Compound; Symmetry; Case; lab value; Theory; Result
Rb2NiF6; Fm-3m; -; -; PW91; theoretical minimum direct energy gap 1.621 eV
AlYGe; I4_1md; -; AlYGe (Cmcm): volume = 20.31 Å³/atom (diffraction); SevenNet-l3i5 (machine-learned potential); mean atomic volume 21.1 Å³ per atom
ordered Si0.5Ge0.5; P-6m2; -; -; DFT-LDA; mean atomic volume 21.1 Å³ per atom
AlIn6As4Sb3; R3m; ε_biax = -1% in the (0001) plane; -; GGA-PBEsol; "strain energy 2.001 meV atom⁻¹; mean in-plane normal stress in the tension-positive convention -1.058 GPa"